Simulation summary

| Compound | Space group | System | Theory | Remark | Result | expt. |
|---|---|---|---|---|---|---|
| CdSe | Fm-3m | - | PBEsol | - | calculated density 7.102 g/cc; ⟨d_NN⟩ 2.818 Å; lattice parameter a 5.636 Å; ⟨d⟩ from the Se site to its 6 NNs 2.818 Å | CdSe (cadmoselite, P63mc): density 5.6738 g/cm³ (X-ray density) |
| hexagonal BP | #187 | - | rSCAN | doubtful: it includes the strain energy of another functional's geometry | heat of formation 1.0 eV/atom | BP (phase not stated): formation enthalpy -27.6 kcal/mol (298 K, crystalline, fluorine bomb calorimetry) |
| monoclinic Nb₂TaCaO₆ | #8 | with the lattice vectors of BaTaNb₂O₆ | LDA | doubtful | density of states within about 0.2 eV of the Fermi energy 0.317 states/eV per atom | - |
| cubic Eu₃SrO₄ | #221 | - | PBE | - | bulk modulus B 92 GPa | - |
| C16 RhZr₂ | - | - | PBEsol | - | heat of formation -0.6 eV/atom | - |
| monoclinic CrPbF₅ | #14 | - | PBE+U | - | volume per atom 17 A^3/atom | - |
| orthorhombic ZrMgN₂ | #46 | - | PBEsol | - | volume per atom 17 A^3/atom | - |
| monoclinic PtHfSe₄ | #10 | +1% biaxial strain parallel to (100) | r2SCAN+D3(BJ) | - | volume per atom 24 A^3/atom | - |
| Ti3Si3C5 | Cm | - | PBEsol | - | volume per atom 10 A^3/atom | - |
| β-quartz SiO₂ | - | under 2.5 GPa pressure | Vashishta (force field) | - | volume per atom 13 A^3/atom | SiO2 (P6222) at ambient pressure: volume 13.23 Å³/atom (diffraction) |
| Nb₂InTlS₄Se₄ | - | 2D sheet | r²SCAN | doubtful | work function 5.8 eV | - |
| rhombohedral Al₂Mg₃O₆ | #160 | - | PBEsol | - | lattice parameter a 3.148 Å; length of lattice vector c 40.42 Å; calculated density 3.202 g/cc; ⟨d_NN⟩ 1.920 Å; shortest Mg–neighbor distance in the first coordination shell 1.925 Å; distance from Mg to its farthest first-shell neighbor 1.976 Å | - |
| trigonal VTiBa₂S₆ | #164 | - | PET-OMAD-S (machine-learned potential) | - | volume per atom 21 A^3/atom | - |
| monoclinic NbW₂CN₂ | #8 | ordering with Cm symmetry, 67% of pairs unlike | PET-OMat-S (machine-learned potential) | - | aggregate shear-wave velocity V_S 3.305 km/s; θ_D from elastic constants 490.1 K | - |
| tetragonal Zr₃Si₅C₈ | #81 | (100)-plane biaxial strain: +1.5%, cell clamped out of plane | PBE | - | effective mass of electrons 0.48 m0 | - |
| monoclinic GaInO₃ | #8 | ε_[010] = +3%, uniaxial | PBE+D3 | - | theoretical energy band gap 1.0 eV | unstrained GaInO3 (β-Ga2O3 type, C2/m): band gap 3.3 eV (approximate) |
| orthorhombic ZrSrO₃ | #74 | with the lattice vectors of SrRuO₃ | PBE | - | theoretical energy band gap 3.9 eV | - |
| orthorhombic NiCo₂Mn₃Si₆ | #65 | with the lattice vectors of Mn₃Co₂NiGe₆ | PBEsol | - | magnetic moment per atom 0.4 μB per atom | - |
| orthorhombic SnZrSe₄ | #74 | - | MACE-MPA-0 (machine-learned potential) | - | G_VRH 14.20 GPa; Hill Young's modulus E_H 35.91 GPa; VRH Poisson's ratio 0.264; polycrystalline P-wave velocity 2.932 km/s; aggregate shear-wave velocity V_S 1.659 km/s; θ_D from elastic constants 180.5 K | - |
| rhombohedral AlInNSb | #160 | [0001], [1-100] shear strain component = +3% | PBE | doubtful | mean Fermi velocity ⟨v_F⟩ 3.938 10⁵ m/s | - |
| CuZr | Cmcm | - | r²SCAN | doubtful: it includes the strain energy of another functional's geometry | heat of formation -0.1 eV/atom | - |
| cubic PdMo₃ | #221 | with the lattice vectors of Mo₃Ni | EAM (force field) | - | G_VRH 34.23 GPa; Hill Young's modulus E_H 95.43 GPa; C11 164.3 GPa; C12 142.9 GPa; C44 70.69 GPa; VRH Poisson's ratio 0.394 | - |
| stannite Cu2CdSiTe4 | I-42m | - | PBEsol | - | theoretical energy band gap 0.4 eV | - |
| trigonal AlGaIn₂N₄ | #156 | +0.5% biaxial strain parallel to (11-20) | HSE06@PBE | - | theoretical direct gap E_g,dir 1.468 eV | - |